Simulation summary

Ge2Si5C5 (Cm), at 16 GPa by PBE (remark: doubtful: the cell isn't fully relaxed) → theoretical energy band gap 0.00 eV
GaS (R3̄m), uniaxial strain ε = -3% along [11̄00] by LDA → theoretical energy band gap 1.39 eV [measured: GaS (3-layer polytype, R-3m): band gap = 2.55 eV (film, room-temperature photoluminescence)]
La₄HfTi₃O₁₄ (R3̄m), -3.6% (0001) biaxial strain, out-of-plane dimension fixed by PBEsol → theoretical energy band gap 3.08 eV
GeTe, sheet by PBE → theoretical energy band gap 0.86 eV
Na₃WN₃ (Cc), +0.5% biaxial strain parallel to (010) by PBE0@PBE → theoretical energy band gap 3.50 eV
SnSi₃Ge₄ (Amm2), +2.4% (001) biaxial strain, out-of-plane dimension fixed by GFN1-xTB (tight binding) → theoretical energy band gap 0.00 eV
cubic Co₃O₄ by HSE06 (remark: doubtful: the step to a band edge, which was taken from another method's bands, may not hold here) → theoretical energy band gap 3.05 eV
CsSnBr₂I (Amm2), uniaxial strain ε = +2% along [001] by HSE06@PBE → theoretical energy band gap 0.42 eV [measured: unstrained CsSnBr2I (phase not stated): optical gap = 1.65 eV (Tauc plot)]
Ga2AlPAs2 (Cm), +2% biaxial strain in the (001) plane by GW (G₀W₀@PBE) → theoretical energy band gap 1.72 eV
InGaAl₂O₆ (R3), at 7.5 gigapascals by PBEsol → theoretical energy band gap 3.47 eV
HfZrO4 (Pc), +1.5% biaxial strain in the (100) plane by HSE06@PBE → theoretical energy band gap 5.97 eV
WO3 (P4/nmm) by PBE → theoretical energy band gap 0.64 eV [measured: WO3 (phase not stated): band gap = 2.8 eV (indirect, approximate)]
Co₂IrSi₆ (Immm) by RPBE → theoretical energy band gap 0.00 eV
zinc-blende GaAs (F-43m) by PBE → theoretical energy band gap 0.16 eV [measured: band gap = 1.35 eV (ZnS type, 298 K)]
Rb₂S₃ (Cmc2₁), -1% biaxial strain parallel to (100) by HSE06@PBE → theoretical energy band gap 2.30 eV
SnMoSe₄ (P6̄m2), -3% biaxial strain parallel to (0001) by LDA → theoretical energy band gap 0.00 eV
CoCu₃ (R3̄m), -4.5% (112̄0) biaxial strain, out-of-plane dimension fixed by WC → theoretical energy band gap 0.00 eV
NaLiMg₂F₆ (Amm2), +2% biaxial strain parallel to (100) by HSE06@PBE → theoretical energy band gap 9.18 eV
SnZrO₃ (P4mm) by r2SCANh → theoretical energy band gap 2.18 eV
CdZn2SeTe2 (P3m1) by B3LYP → theoretical energy band gap 1.42 eV
H₄CaMgO₄ (C2/m) by HSE06@PBE → theoretical energy band gap 5.91 eV
WMoN2 (P63/mmc) by AM05 → theoretical energy band gap 0.00 eV
Ti₃Ag (Pm3̄m), -1% biaxial strain parallel to (001) by PBE → theoretical energy band gap 0.00 eV
TiPtS₄ (C2/m) by r2SCAN+rVV10 → theoretical energy band gap 0.44 eV
rock-salt CaS (Fm-3m), at 1 GPa by GW (G₀W₀@LDA) → theoretical energy band gap 4.17 eV [measured: CaS (Fm-3m) at ambient pressure: band gap = 4.4 eV (indirect)]
LuAg₂In (Fm3̄m) by revTPSS → theoretical energy band gap 0.00 eV
Ga₂AlBN₄ (P3m1), at 2 gigapascals by HSE06@PBE → theoretical energy band gap 4.48 eV
KLaTi₂O₆ (I4̄2m) by PBE0 → theoretical energy band gap 4.20 eV
Ga₃B₃N₅As (P3m1), at 0.5 gigapascals by r2SCAN → theoretical energy band gap 0.00 eV
4H-Ge by r2SCAN → theoretical energy band gap 0.24 eV
MgO (P6₃/mmc) by PBEsol → theoretical energy band gap 2.41 eV [measured: MgO (phase not stated): band gap = 7.8 eV (bulk value, approximate)]
B2 PdAl (Pm3̄m), at 20 gigapascals by PBEsol → theoretical energy band gap 0.00 eV